Calculated properties

Within DFT-PBEsol, Sc2PdGa3 in P6_3/mmc, #194 (remark: without LO-TO splitting) is found to have a highest Γ-point phonon frequency of 283 1/cm. Fe substituting for Ni in CoNiCuAl3 in P4mm (1 in 4) was studied in DFT-HSE06, where its mean density of states in a window of roughly ±0.4 eV centred on E_F equals 0.248 states/eV per atom, its spin polarization ratio near the Fermi energy equals -19.86 %, its total magnetic moment per cell equals 6.064 μB and its largest local spin magnetic moment μ_spin equals 1.813 μB. Within rSCAN, Sr2AgPdNi4Au4 in C2, #5 (remark: doubtful: it includes the strain energy of another functional's geometry) is found to have a mixing energy relative to Sr2AgPdAu8 and Sr2AgPdNi8 in the P-6m2 structure of 7.697 meV/atom. Pb at the Cd position (Pb_{Cd}) (site 1 of 3) in ordered CdS0.75Se0.25 in Pmn2_1, #31 (sublattice concentration 1/16) was studied in DFT-PBEsol, where its ΔE_sub equals 0.80 eV. Within DFT-PBEsol, ordered In0.6Al0.4P (010) in C2/m, #12 (slab thickness = 7.5 Å) is found to have a computed energy band gap of 0.00 eV. When In0.6Al0.4P (alloy, P63mc) is measured, the band gap is 2.23 eV (nanostructure, 300 K, photoluminescence). stannite Cu2ZnSnS4 was studied in DFT-HSE06, where its computed largest gap near E_F equals 1.271 eV and its computed E_gap (HOMO-LUMO) equals 1.271 eV. Br substituting for B (6-fold site) in Ru2B3 in P63/mmc (1 in 24) was studied in TM, where its mean density of states in a window of roughly ±0.4 eV centred on E_F equals 0.370 states/eV per atom. MnNi6In in P4/mmm was studied in optPBE-vdW, where its mean density of states in a window of roughly ±0.4 eV centred on E_F equals 1.124 states/eV per atom, its spin polarization ratio near the Fermi energy equals -3.08 % and its largest local spin magnetic moment μ_spin equals 3.156 μB. Within SG4, ordered CrW0.5Mo0.5C2 in Pmm2, #25 is found to have a mean density of states in a window of roughly ±0.4 eV centred on E_F of 0.297 states/eV per atom. A neutral Sc vacancy defect (Vac_{Sc}) (site 3 of 3) in Sc5SbTe5 in P-1, #2 (cell size N_atoms = 33) was studied in DFT-HSE06, where its mean density of states in a window of roughly ±0.4 eV centred on E_F equals 0.256 states/eV per atom. Within DFT (LDA), Zr at the Lu position (Zr_{Lu}) in Lu2MoO6 in I-42m, #121 (sublattice concentration 1/8) is found to have a total magnetic moment per cell of 0.997 μB and a largest local spin magnetic moment μ_spin of 0.519 μB. ordered Mg0.25Cd0.75S0.75Se0.25 (11-20) in P3m1, #156 (slab thickness = 4.1 Å) was studied in r2SCAN+SOC (remark: doubtful: it includes the strain energy of another functional's geometry), where its specific surface energy equals 0.39 J/m^2. Cu4TiSiSe2Te4 in Cm, #8 was studied in DFT-r2SCAN, where its D_calc equals 5.821 g/cm^3, its mean distance to the closest neighbouring atom equals 2.453 Å, its lattice parameter a equals 6.949 Å, its lattice constant b equals 12.64 Å, its unit-cell parameter c equals 6.663 Å and its angle β between the conventional lattice vectors a and c equals 103.3 deg. Within DFT (LDA), Sc at the Al position (Sc_{Al}) in AlN in P4_2/mnm, #136 (sublattice concentration 1/32) (remark: doubtful: it includes the strain energy of another functional's geometry) is found to have a ΔE_sub of -0.02 eV. Neutral Mo on the Y site (Mo_{Y}) (site 1 of 2) in Y2SiMoO8 in C2, #5 (cell size N_atoms = 24) was studied in DFT-HSE06, where its computed largest gap near E_F equals 1.538 eV, its computed E_gap (HOMO-LUMO) equals 1.213 eV, its total magnetic moment per cell equals 3 μB and its largest local spin magnetic moment μ_spin equals 2.427 μB. Within DFT-PBEsol, Mg3AgCu2 in P4/mmm, #123 is found to have a min. optical phonon freq. at Γ (imag. as negative) of 90.19 1/cm.